DFT-PBEsol predicts that Ba3ZrTi2O9 (Cmm2) (+0.8% biaxial strain in the (100) plane) has an electron band mass of 0.63 mₑ. DFT-PBEsol predicts that ordered Sn0.1Si0.4Ge0.5 (R3m) has a formation energy per atom of 0.05 eV/atom. DFT (r2SCAN) gives zinc-blende GaN (F-43m) (external pressure of 3 GPa) a mean atomic volume of 11.3 Å^3/atom. In experiments on GaN (P63mc) at ambient pressure, the volume is 11.52 Å³/atom (diffraction). PET-OMat-S (machine-learned potential) predicts that a sheet of TiSnSe4 (+0.75% biaxial strain in its plane) has a strain energy Es of 0.949 meV atom⁻¹ and an average in-plane stress (tensile positive) of 0.491 N/m. r2SCAN+rVV10 predicts that a 2D sheet of GeSe (biaxially strained in plane by +1.5%) has a VBM depth below vacuum of 5.05 eV. GW (G0W0@PBE) predicts that ordered Ga0.5In0.5YN2 (P2/m) has a theoretical Eg (direct) of 2.544 eV. DFT (r2SCAN) predicts that InPS4 (I-4) (+1.5% biaxial strain in the (100) plane, other dimensions held) has a wavenumber of the lowest-lying optical phonon at the Brillouin zone centre (negative if imaginary) of 80.00 cm^-1, an orientationally averaged electronic relative permittivity εr,∞ of 4.993 and an orientationally averaged refractive index in the long-wavelength limit of 2.234. In experiments on unstrained InPS4 (I-4), the refractive index is 2.4253 (at 508.6 nm, in the basal plane). PET-MAD-S 1.6+D3(BJ) (machine-learned potential) gives WSSe (Pm) a mean atomic volume of 19.3 Å^3/atom. DFT (LDA) gives Hf2WTiO8 (Cmm2) (uniaxial strain ∥ [001]: -3.6%) a DOS near EF (about ±0.4 eV) of 0.484 states/eV per atom and a highest spin magnetic moment among all atomic sites of 0.002 μ_B. TASK gives ordered Al2S1.5Se1.5 (P2/m) (uniaxial strain ∥ [100]: +1.5%) a theoretical Eg (direct) of 1.816 eV. DFT (r2SCAN) predicts that Ca4CI4 (I4/mmm) has a theoretical Eg (direct) of 0.402 eV. DFT-PBEsol predicts that WCu (Pmma) has a mean atomic volume of 13.6 Å^3/atom. DFT (LDA) gives orthorhombic Cu2GeSe3 ((001)-plane biaxial strain: -0.5%) a mean atomic volume of 21.0 Å^3/atom. When unstrained Cu2GeSe3 (Cc) is measured, the volume is 21.48 Å³/atom (293 K, diffraction). PBE+D3 gives SrCd2As2 (P-3m1) a mean atomic volume of 25.7 Å^3/atom. mBJ gives CoRh2O4 (Fd-3m) ((001)-plane biaxial strain: -1%) a magnetic moment per atom of 0.00 μB/atom. DFT (LDA) predicts that cubic CsO4Cl (F-43m) (-1% uniaxial strain along [110]) (remark: doubtful) has a hole effective mass mh* harmonically averaged over directions of 2.617 mₑ. DFT-PBEsol predicts that WReO6 (P4/mmm) (+3% (110) biaxial strain, out-of-plane dimension fixed) has a DOS near EF (about ±0.2 eV) of 0.186 states/eV per atom. r2SCAN+rVV10 predicts that Ga2H3P3O9 (P6_3/m) has a theoretical Eg (direct) of 6.352 eV. DFT-PBEsol gives ordered Hf1.5Zr1.5N2 (Cm) (uniaxial strain ∥ [001]: -2%) a DOS near EF (about ±0.2 eV) of 0.439 states/eV per atom, a strain energy Es of 5.098 meV atom⁻¹ and a uniaxial normal stress (compression negative) of -6.122 GPa. DFT (LDA) predicts that ordered Sc0.75Al0.25N (Cmmm) (uniaxial strain ∥ [001]: +2%) (remark: doubtful: the gap is so narrow that the bands may be crossed or inverted) has a theoretical Eg (direct) of 0.017 eV. DFT-PBEsol gives Zn6SSe2Te3 (P3m1) a hole effective mass mh* harmonically averaged over directions of 0.221 mₑ. DFT-PBEsol gives KLaTiO4 (P4/nmm) a formation energy per atom of -3.11 eV/atom. HSEsol gives VCoSi (F-43m) (+3% biaxial strain in the (001) plane) a theoretical bandgap of 1.25 eV. RPBE gives SrNi2As2 (I4/mmm) a theoretical bandgap of 0.00 eV. When SrNi2As2 (I4/mmm) is measured, the band gap is 0 eV (a metal, no gap).